When NbMo$_{3}$ (R$\bar{3}$m) is calculated with PET-OMAD-S (machine-learned potential), the volume per atom is 15.8 A^3/atom. We ran PBEsol on Lu$_{2}$Zr$_{2}$O$_{7}$ pyrochlore and found that its Hill shear modulus is 92.00 GPa, its Young's modulus (Voigt–Reuss–Hill average) is 235.6 GPa, its elastic constant C$_{11}$ is 321.5 GPa, its elastic constant C$_{12}$ is 107.1 GPa and its elastic constant C$_{44}$ is 83.08 GPa. When LaCuOSe (lanthanum copper oxyselenide) (P4/nmm) (-1.5% biaxial strain in (110), no Poisson relaxation) is calculated with PBEsol, the calculated bandgap energy is 1.40 eV. Experimentally, unstrained LaCuOSe (P4/nmm) has a band gap of 2.8 eV (direct). We ran PBEsol on KNiPS$_{4}$ (P4$_{2}$/mnm) ((001) in-plane biaxial strain of +1%) (remark: doubtful) and found that its m$_{h}$* (harmonic average over directions) is 4.364 m0. When MgF$_{2}$ (magnesium fluoride) (Imma) (initial symmetry C2/m) is calculated with PET-MAD-S 1.6 (machine-learned potential), the ΔE relative to Imma is 0.00 meV/atom. We ran PBEsol on Zr$_{3}$Si$_{3}$N$_{8}$ (R$\bar{3}$m) (fixed Ge$_{3}$Si$_{3}$N$_{8}$ cell) and found that its m$_{h}$* (harmonic average over directions) is 0.535 m0. When YNi$_{2}$Si$_{2}$ (I4/mmm) (+1% [001] uniaxial strain) is calculated with PET-OMat-S (machine-learned potential), the volume per atom is 15.0 A^3/atom. In the lab, unstrained YNi2Si2 (I4/mmm) shows a volume of 14.97 Å³/atom (diffraction). When zinc-blende gallium phosphide ((001) in-plane biaxial strain of +1.6%) is calculated with HSE06@PBE, the calculated bandgap energy is 2.04 eV. In experiments on unstrained GaP (zincblende, F-43m), the band gap is 2.3 eV (300 K). We ran MACE-MPA-0 (machine-learned potential) on ZrTi$_{3}$Si$_{4}$ (Pm) and found that its B$_{0}$ is 144 GPa. When Ti2CN (R-3m) (+3% uniaxial strain along [1-100]) is calculated with PBE, the average Poisson strain is -0.598 %. We ran PET-OMAD-S (machine-learned potential) on MgCdHgSe3 (P3m1) and found that its volume per atom is 27.7 A^3/atom. When mohite (dicopper tin trisulfide) ((001) in-plane biaxial strain of -2.4%) is calculated with WC, the volume per atom is 19.3 A^3/atom. In experiments on unstrained Cu2SnS3 (Cc), the volume is 20.06 Å³/atom (293 K, diffraction). When Ga$_{2}$PAs (P$\bar{4}$m2) (fixed In$_{2}$PAs cell) is calculated with GFN1-xTB (tight binding) (remark: without LO-TO splitting), the highest optical phonon frequency at Γ is 231 cm^-1. When MoAs$_{2}$ (molybdenum diarsenide) (C2/m) is calculated with r²SCAN+rVV10, the mean density of states in a window of roughly ±0.2 eV centred on E$_{F}$ is 0.328 states/eV per atom. We ran MS2 on a nanosheet of P (phosphorus) and found that its ionization potential (IP) is 5.24 eV. We ran PBEsol on CaSrTi$_{2}$O$_{6}$ (P4mm) and found that its volume per atom is 11.7 A^3/atom. When La$_{3}$Fe$_{5}$GeO$_{14}$ (P3) is calculated with r2SCAN, the calculated lowest unoccupied minus highest occupied band energy on the Brillouin-zone sampling grid (can exceed the band gap, 0 if smaller than 0.1 eV) is 1.64 eV. We ran HSEsol on h-scandium nitride (P6$_{3}$/mmc) and found that its calculated E$_{g}$^dir is 2.188 eV. In the lab, ScN (rock-salt, Fm-3m) shows a smallest direct gap of 2.1 eV. When YLaAl$_{2}$O$_{6}$ (P2$_{1}$/c) is calculated with HSE06@PBE, the calculated bandgap energy is 5.03 eV. When Si$_{6}$C$_{5}$Ge (Cm) ((010) in-plane biaxial strain of -4.5%) is calculated with PBEsol, the calculated bandgap energy is 0.00 eV. When TiPdAlAs (Pmn2$_{1}$) is calculated with LDA, the mean density of states in a window of roughly ±0.2 eV centred on E$_{F}$ is 0.644 states/eV per atom. When Cr$_{2}$PI (Pmn2$_{1}$) (+2% [001] uniaxial strain) is calculated with PBE, the mean density of states in a window of roughly ±0.2 eV centred on E$_{F}$ is 0.667 states/eV per atom, the highest spin moment of any atom is 3.088 Bohr magnetons, the ΔE vs. the undeformed cell is 1.400 meV/atom and the uniaxial stress σ (positive in tension) is 1.135 GPa. When In$_{2}$SbAs (F$\bar{4}$3m) is calculated with PBE (remark: doubtful: it includes the strain energy of another functional's geometry), the formation enthalpy is -0.15 eV atom⁻¹. We ran HSE06+D3(BJ) on In$_{2}$GaAl$_{2}$P$_{5}$ (R3m) ((10$\bar{1}$0) in-plane biaxial strain of +1%) and found that its calculated E$_{g}$^dir is 1.879 eV. When TaInSe2 (P-6m2) is calculated with PBEsol, the formation enthalpy is -0.67 eV atom⁻¹. We ran PBE0@PBE on Mg2CdZnO4 (P4mm) and found that its calculated E$_{g}$^dir is 4.369 eV. When HfSSe (P3m1) (+1.5% [1$\bar{1}$00] uniaxial strain) is calculated with PBE+D3(BJ), the lowest zone-centre optic mode frequency (negative when imaginary) is 107.2 cm^-1. When LiFeP (P4/nmm) (+1.5% [001] uniaxial strain) is calculated with r2SCAN, the average Poisson strain is -0.242 %. We ran PBEsol on a sheet of WNbS2Se2 and found that its mean density of states in a window of roughly ±0.2 eV centred on E$_{F}$ is 0.597 states/eV per atom. When Sc$_{2}$AlN$_{3}$ (I4/mmm) ((110) in-plane biaxial strain of +2.4%) is calculated with PBE, the lowest zone-centre optic mode frequency (negative when imaginary) is -155.5 cm^-1. We ran PBE on MgI$_{2}$O$_{6}$ (P2$_{1}$) (strained +6.75% in shear between [010] and [001]) (remark: doubtful: the k-points may have missed a band edge, or a crossing of bands) and found that its CBM effective mass is 2.23 m0. We ran PBE on TiSi$_{3}$O$_{8}$ (C2/m) and found that its lowest zone-centre optic mode frequency (negative when imaginary) is 125.6 cm^-1, its average electronic part of the relative permittivity is 4.587 and its directionally averaged long-wavelength refractive index is 2.142.